Sr2Mg17 in R-3m
functional: GGA-PBEsol
energy of formation: -0.05 eV/atom

CsRb3NaH5 in R3m
functional: r²SCAN+rVV10
energy of formation: -0.24 eV/atom

LaRh2Ga2 in P4/nmm
functional: r²SCAN+rVV10
energy of formation: -0.88 eV/atom

CsCdBr3 in P63/mmc
functional: r²SCAN+rVV10
energy of formation: -1.50 eV/atom
observed: formation enthalpy -743 kJ/mol (powder, 298.1 K, solution calorimetry)

NiTe4 in I-4m2
functional: r²SCAN+rVV10
energy of formation: 0.05 eV/atom

ScZr3Ni2 in Fmm2
functional: GGA-PBEsol
energy of formation: -0.32 eV/atom

S3O8 in P1
functional: r²SCAN+rVV10
energy of formation: -1.10 eV/atom

SrGa2Br5F in P2_12_12_1, #19
functional: r²SCAN
energy of formation: -1.66 eV/atom

AuInTe2 in I-42d, #122
functional: r²SCAN+rVV10
energy of formation: -0.24 eV/atom

Mg3SbN in Pm-3m
functional: r²SCAN
energy of formation: -0.75 eV/atom

BaMoO4 in I41/amd
functional: r²SCAN
energy of formation: -2.73 eV/atom
observed: BaMoO4 (I41/a): formation enthalpy -370 kcal/mol (298 K)

AuAlGeSe4 in I-4, #82
functional: r²SCAN+rVV10
energy of formation: -0.46 eV/atom

CuAlGeSiAs4 in I-4
functional: r²SCAN
energy of formation: -0.22 eV/atom

RhVO4 (rhodium orthovanadate) in Cmcm, #63
functional: r²SCAN
energy of formation: -1.86 eV/atom

RbAu(SeO4)2 in C2/m, #12
functional: r²SCAN+rVV10
energy of formation: -0.83 eV/atom

NaPb2LaSe4 in I4/mmm, #139
functional: HSE
energy of formation: -1.28 eV/atom

Sr3Mg2Au2Te2 in R-3m
functional: r²SCAN+rVV10
energy of formation: -1.15 eV/atom

perovskite-type rubidium niobate in Amm2, #38
functional: GGA-PBEsol
energy of formation: -2.53 eV/atom

KClO2 (potassium chlorite) in Cmcm, #63
functional: r²SCAN+rVV10
energy of formation: -0.84 eV/atom

K2AgSbBr6 in Fm-3m, #225
functional: r²SCAN+rVV10
energy of formation: -1.11 eV/atom

Na2PdAs in Cmcm, #63
functional: r²SCAN+rVV10
energy of formation: -0.47 eV/atom

Zr2CS (zirconium sulfocarbide) in R-3m, #166
functional: r²SCAN
energy of formation: -1.48 eV/atom

Tl2MgSi3Se8 in C2/c, #15
functional: r²SCAN+rVV10
energy of formation: -0.66 eV/atom

La3GaN in Imma, #74
functional: r²SCAN
energy of formation: -0.96 eV/atom